First-principles data

Compound & Symmetry & System & observed & Functional & Remark & Result \\
\hline
Mn3Co3Si2 & Pn-3m & - & - & r2SCAN & - & cell volume per atom 11.0 Å3/atom \\
Na4Li7Cu3SiTe9 & C2221 & - & - & r2SCAN & - & formation energy -0.79 eV atom⁻¹ \\
Hf2W2MoTc2Zn & P4/mmm & - & - & r2SCAN & - & formation energy -0.23 eV atom⁻¹ \\
LiFeAlH6 & P312, no. 149 & - & - & the RPA on a reaction (on r2SCAN's orbitals) & - & average energy to remove all H2 in the random phase approximation 0.26 eV per molecule \\
TiV2O6 & C2/m, no. 12 & - & - & r2SCAN+U & the magnetic order is undecided & maximum local moment m_max 0.73 μB; μ_0M 0.20 T; E(lowest non-FM order) − E(FM) 0.0 meV per magnetic atom \\
(013) Li2CdSnGe surface & Imma, no. 74 & - & - & r2SCAN & - & surface formation energy 0.52 J/m2 \\
CaLaMnC2 & Pnma, no. 62 & - & - & r2SCAN & the magnetic order is undecided & maximum local moment m_max 0.88 μB; μ_0M 0.00 T; magnitude of the spin polarization at the Fermi level 0.00 %; E(lowest non-FM order) − E(FM) -2 meV per magnetic atom \\
Ni6Ir & C2 & no spin & - & r2SCAN & - & formation energy 0.07 eV atom⁻¹ \\
RbLi3TiS4 & P-1, no. 2 & - & - & HSEsol & - & formation energy -1.50 eV atom⁻¹ \\
Fe3TaSe5 & Pm & - & - & r2SCAN+rVV10 & - & cell volume per atom 21.8 Å3/atom \\
CaHf(BH4)6 & Fm-3, no. 202 & - & - & r2SCANh & - & formation energy -0.27 eV atom⁻¹ \\
Tl5PbSi3 & R3m, no. 160 & - & - & r2SCAN & - & calculated band-gap energy 0.00 eV \\
SrLa2CuO5 & C2/m, no. 12 & - & - & r2SCAN & - & crystallographic density D_x 6.26 g/cm^3; formation energy with respect to competing phases 6 meV/atom; cohesion energy 5.99 eV atom⁻¹ \\
layered LiCrO2 & R-3m, no. 166 & - & - & r2SCAN+U & - & crystallographic density D_x 4.33 g/cm^3; formation energy with respect to competing phases -139 meV/atom \\
TiMoMnAl & F-43m, no. 216 & - & - & r2SCAN & - & cell volume per atom 15.0 Å3/atom \\
(010) Ti2ON2 surface & C2/m, no. 12 & - & - & r2SCAN & - & surface formation energy 1.12 J/m2 \\
ScRh3 & Pm-3m, no. 221 & - & formation enthalpy = -206.8 kJ/mol (powder, direct synthesis calorimetry) & r2SCAN & - & formation energy -0.65 eV atom⁻¹ \\
ZnAl2SiN4 & Cmc21 & no spin & - & r2SCAN & - & formation energy -1.27 eV atom⁻¹ \\
Mg4V3O7 & C2/m, no. 12 & - & - & r2SCAN+U & - & net magnetic moment μ 0.00 μB per atom \\
Ge3Se4 & Fd-3m, no. 227 & - & - & r2SCAN+rVV10 & - & calculated band-gap energy 0.00 eV \\
V2Mn3Al & P-3m1, no. 164 & - & - & LDA & the magnetic order is undecided & net magnetic moment μ 0.24 μB per atom \\
YB3O6 & P-1 & - & - & r2SCAN+rVV10 & - & shear modulus G 58 GPa; Young modulus 153 GPa \\
Ca3O2 & P4/nmm, no. 129 & - & - & r2SCAN & - & crystallographic density D_x 2.55 g/cm^3; formation energy with respect to competing phases 37 meV/atom; cohesion energy 4.92 eV atom⁻¹; density of states at the Fermi level 0.20 per eV per atom \\
La3Mg6Sb7O28 & P-1, no. 2 & - & - & r2SCAN & - & cell volume per atom 12.4 Å3/atom \\